Simulation summary

crystal  symmetry  system  method  result  expt.
GeSe2  P41212  -  LDA  theoretical minimum direct band gap 1.256 eV  GeSe2 (P21/c): band gap = 2.74 eV (at an unstated temperature)
C18H4Cl4As4S4  P-1  -  HSE12s+SOC  theoretical minimum direct band gap 1.482 eV  -
Bi7O5F11  C2  -  r2SCAN-L  theoretical minimum direct band gap 4.194 eV  band gap = 4.05 eV (UV-vis diffuse reflectance)
C14H12N2S4  P-1  under 2 GPa pressure  r2SCAN+rVV10  theoretical minimum direct band gap 0.908 eV  -
Al3Ga2As4Sb  Imm2  -  GGA-PBEsol  theoretical minimum direct band gap 0.700 eV  -
α-GeTe  R3m  +3% shear strain between [1-100] and [11-20]  HSE12  theoretical minimum direct band gap 1.114 eV  -
C8H8Br4  P21/c  -  HSE06+D3(BJ)  theoretical minimum direct band gap 4.563 eV; hole eff. mass (directional harmonic avg.) 1.458 m_0  -
Cu2BaO2  I41/amd  +1.5% equibiaxial strain in (110)  HSE  theoretical minimum direct band gap 2.808 eV; elastic strain energy 2.290 meV per atom; average of the two in-plane principal stresses (tension taken as positive) 1.586 GPa  -